Calculated properties

Within DFT-r2SCAN, an I substitutional on Se (I_Se) (site 3 of 3) in a sheet of PtVSe3Te (5.56% I) (remark: doubtful) is found to have an electron work function of 5.1 eV.
Within DFT-PBEsol, hexagonal GaHf4AsN2 (11-20) in P-6m2 (6.6 Å film) is found to have a surface energy per unit area of 2.0 J m-2.
The (001) surface of NiCu in C2/m (11.5 Å film) was studied in DFT-r2SCAN, where its magnetic moment equals 0.2 μ_B/atom.
Within PET-OMat-S (machine-learned potential), a neutral Mn monovacancy (V_Mn) in tetragonal MnCuYGe2 in I-4m2 (25-atom cell, from the pure elements) is found to have a defect formation enthalpy ΔHf of 0.4 eV.
A neutral Zr-on-Fe antisite in ZrTi3Fe4 in P4/mmm (32-atom cell, from the pure elements) was studied in DFT-r2SCAN, where its defect formation enthalpy ΔHf equals 2.9 eV.
Within SCAN0, a Cd substitutional on Ni (Cd_Ni) in wolframite-type nickel molybdate (1 in 4) (remark: not the ground state) is found to have a calculated width of the largest electronic gap close to EF of 4.288 eV, a calculated energy of the lowest unoccupied state relative to the highest occupied state of 4.288 eV, a total spin magnetic moment of the cell of 6 μ_B and a highest spin moment of any atom of 1.781 μ_B. When undoped NiMoO4 (P2/c) is measured, the band gap is 1.7 eV (polycrystal, 295 K, optical reflectance edge).
monoclinic CrRbCl3 (100) in C2/c (12.0 Å film) was studied in vdW-DF2 (remark: not the ground state), where its valence band maximum below the vacuum level equals 4.0 eV.
Within DFT-r2SCAN, orthorhombic In2CuCa (010) in Cmcm (10.6 Å film) is found to have an electron work function of 2.9 eV.
Within HISS, tetragonal Ga3PdIr2 in P4/mmm is found to have a calculated electronic band gap of 0.0 eV.
monoclinic Mo6VNb5Si4 in C2 was studied in DFT (LDA) (remark: doubtful: it includes the strain energy of another functional's geometry), where its formation energy referenced to the R32 phases of V3Mo3Si2 and Nb3Mo3Si2 equals 12.11 meV atom⁻¹.
Within DFT (LDA), a (100) thin film of NiRb2Sb2 (about 7 Å thick (on the ordered crystal's own axes)) is found to have a valence band maximum below the vacuum level of 2.6 eV.
Within DFT-HSE06, trigonal FeSrO6I in P312 (remark: not the ground state) is found to have a calculated width of the largest electronic gap close to EF of 3.049 eV, a calculated energy of the lowest unoccupied state relative to the highest occupied state of 3.049 eV and a highest spin moment of any atom of 4.175 μ_B.
Within DFT-HSE06, a Sb substitutional on Ge (Sb_Ge) in tetragonal Sn4GeSe5 in I4 (1 in 4) (remark: doubtful: the cell isn't fully relaxed) is found to have an energy of substitution of 0.7 eV.
trigonal NiCo4Fe (11-20) in P3m1 (3.7 Å film) was studied in DFT-HSE06 (remark: doubtful: the run may have ended in a false, metastable or unconverged electronic or spin state), where its highest spin moment of any atom equals 3.328 μ_B.
Within DFT-HSE06, a neutral O monovacancy (V_O) (next to 2 Co) in tetragonal TaCo2LaBa2O8 in P4/mmm (28-atom cell) is found to have a DOS near EF (about ±0.4 eV) of 0.042 states/eV per atom, a spin polarization near EF of -52.97 %, a total spin magnetic moment of the cell of 10.07 μ_B and a highest spin moment of any atom of 2.573 μ_B.
Within rVV10, monoclinic Ga3In5Te4Se4 in Cm is found to have a V/N of 30 A^3/atom.
Within DFT-PBEsol, Mg4RhPd2Au in R-3m (remark: without LO-TO splitting) is found to have a top zone-centre optical mode of 301 cm^-1.
monoclinic Zn4HgSeTe4 (010) in Cm (8.6 Å film) was studied in DFT-r2SCAN, where its calculated electronic band gap equals 1.9 eV.
orthorhombic Ga2Zr (010) in Cmmm (12.8 Å film) was studied in AM05 (remark: doubtful: the k-mesh, or the interpolation on it, may be too coarse), where its DOS near EF (about ±0.2 eV) equals 0.352 states/eV per atom.
Within TM, RbMgSb in P4/nmm is found to have a conduction-band effective mass of 0.29 m_0.
A Lu substitutional on Sc (Lu_Sc) in AlB2-type scandium diboride (1 in 18) was studied in MS1 (remark: doubtful: it includes the strain energy of another functional's geometry), where its energy of substitution equals 0.5 eV.
Within rev-vdW-DF2, the (110) surface of Ti3Ir2Pt in P4/mmm (8.1 Å film) is found to have a DOS near EF (about ±0.2 eV) of 1.076 states/eV per atom.
Within DFT-HSE06, tetragonal NbNiGe2 (101) in P4/nmm (10.1 Å film) is found to have a DOS near EF (about ±0.2 eV) of 0.344 states/eV per atom, a spin polarization near EF of 7.91 % and a highest spin moment of any atom of 0.617 μ_B.
A15 RhNb3 was studied in DFT-PBEsol, where its DOS near EF (about ±0.4 eV) equals 0.911 states/eV per atom.
Within r²SCAN-L, a neutral Ag vacancy in Mg5Ag2Zn in Pbam (32-atom cell, from the pure elements) (remark: doubtful: it includes the strain energy of another functional's geometry) is found to have a defect formation enthalpy ΔHf of 0.7 eV.
Within DFT-HSE06, orthorhombic FeZnNa2F6 in Amm2 is found to have a highest spin moment of any atom of 3.728 μ_B.
Within DFT-r2SCAN, a neutral Ga interstitial (Ga_i) in orthorhombic Ga5InP4As2 in C222 (24-atom cell, from the pure elements) is found to have a defect formation enthalpy ΔHf of 3.9 eV.
A neutral Zn vacancy (site 1 of 4) in Mg3RuZn8 in P3m1 (36-atom cell) was studied in r²SCAN+SOC, where its DOS near EF (about ±0.4 eV) equals 0.265 states/eV per atom.
Within DFT-PBEsol, monoclinic ZnSc4SeS2 in P2/m is found to have a V/N of 18 A^3/atom.
Within DFT (LDA), monoclinic Pt5B2 (001) in C2/c (11.4 Å film) is found to have an electron work function of 5.8 eV.
Within PET-OMat-S (machine-learned potential), hexagonal Sn2RhLa6 in P-62m (remark: doubtful: it relaxed to a cell whose proportions differ from the given one's by over 8%) is found to have a wavenumber of the lowest-lying optical phonon at the Brillouin zone centre (negative if imaginary) of 39.79 cm^-1.
orthorhombic K2RbI3 in Immm was studied in DFT-r2SCAN, where its conduction-band effective mass equals 0.34 m_0.